SiO2 in C2/c, -1.5% uniaxial strain parallel to [010] / MACE-MPA-0+D3(BJ) (machine-learned potential) / average volume per atom 13.8 Å3/atom; vs lab value: unstrained SiO2 (C2/c): volume = 17.22 Å³/atom (diffraction)
Ti2Si3C5 in P3m1, +0.5% uniaxial strain along [0001] / PET-OMat-S (machine-learned potential) / average volume per atom 11.6 Å3/atom
ZnAlC in F-43m / MACE-MPA-0 (machine-learned potential) / average volume per atom 12.2 Å3/atom
ordered Hf0.5Ti0.5O2 in C2/m / DFT-r2SCAN / average volume per atom 13.1 Å3/atom
Ba3In2O6 in I4/mmm, -1.2% uniaxial strain parallel to [001] / DFT-PBE / average volume per atom 18.0 Å3/atom; vs lab value: unstrained Ba3In2O6 (I4/mmm): volume = 17.33 Å³/atom (diffraction)
ordered W0.5Mo0.5O2 in P-6m2, -0.5% uniaxial strain parallel to [1-100] / PET-MAD-S 1.6+D3(BJ) (machine-learned potential) / average volume per atom 11.6 Å3/atom
IrPtGeSi in Pm / DFT-PBE / average volume per atom 15.6 Å3/atom
nitratine (NaNO3) in R-3c / RPBE / average volume per atom 14.4 Å3/atom; vs lab value: volume = 12.28 Å³/atom (diffraction)
AlInGa2O6 in P-3m1, +1.5% biaxial strain in the (10-10) plane / DFT-PBE / average volume per atom 11.2 Å3/atom
ScCoGa5 in P4/mmm / DFT-PBE / average volume per atom 16.3 Å3/atom
Li4TiO4 in Cmcm, -0.5% uniaxial strain parallel to [001] / rigid-ion Morse (force field) / average volume per atom 10.1 Å3/atom
Zr2VC in P6_3/mmc / PET-OMat-S (machine-learned potential) / average volume per atom 16.3 Å3/atom
ordered In0.5Al0.5 in R-3m / RPBE / average volume per atom 22.9 Å3/atom
InGaAlSb3 in Imm2, biaxially strained by +2% in the (100) plane / DFT-PBEsol / average volume per atom 31.6 Å3/atom
HfZrTi2O8 in C2/m / SevenNet-0 (machine-learned potential) / average volume per atom 10.4 Å3/atom
cubic PbZrO3 in Pm-3m / DFT-PBEsol / average volume per atom 14.2 Å3/atom; vs lab value: PbZrO3 (Pbam): volume = 14.25 Å³/atom (300 K, diffraction)
R8 Sn, under an applied pressure of 2.5 GPa / DFT-PBE / average volume per atom 29.8 Å3/atom; vs lab value: Sn (I41/amd) at ambient pressure: volume = 27.06 Å³/atom (298 K, diffraction)
ZrWSiN in R3m, under an applied pressure of 10 GPa / DFT (LDA) / average volume per atom 13.1 Å3/atom
CrWSb2 in P-3m1 / MACE-MPA-0 (machine-learned potential) (remark: doubtful: it relaxed to a cell whose proportions differ from the given one's by over 8%) / average volume per atom 20.5 Å3/atom
Sr2RuNbO6 in C2/m, biaxially strained by +1.6% in the (001) plane / MACE-MPA-0 (machine-learned potential) / average volume per atom 13.3 Å3/atom
ZrSi3C2Ge2 in P3m1 / DFT-PBE / average volume per atom 15.1 Å3/atom
ordered Mg0.5Zn0.5O in R-3m, -1% uniaxial strain parallel to [0001] / DFT (LDA) / average volume per atom 9.2 Å3/atom
FePtPdNi in Pmmm / vdW-DF-cx / average volume per atom 13.2 Å3/atom
Mo2C in Pbcn, +3% uniaxial strain along [100] / PET-MAD-S 1.6 (machine-learned potential) / average volume per atom 12.5 Å3/atom